As measured, C4H4GaI3N2 (P-1) has a volume of 19.56 Å³/atom (123 K, diffraction). At the rVV10 level, C$_4$H$_4$GaI$_3$N$_2$ (space group P-1) shows a volume per atom of 19 Å³ per atom.

According to PET-OMAD-S (machine-learned potential), RbBrCl$_2$ (space group R-3m) (+1% biaxial strain in the (0001) plane) has a volume per atom of 30 Å³ per atom.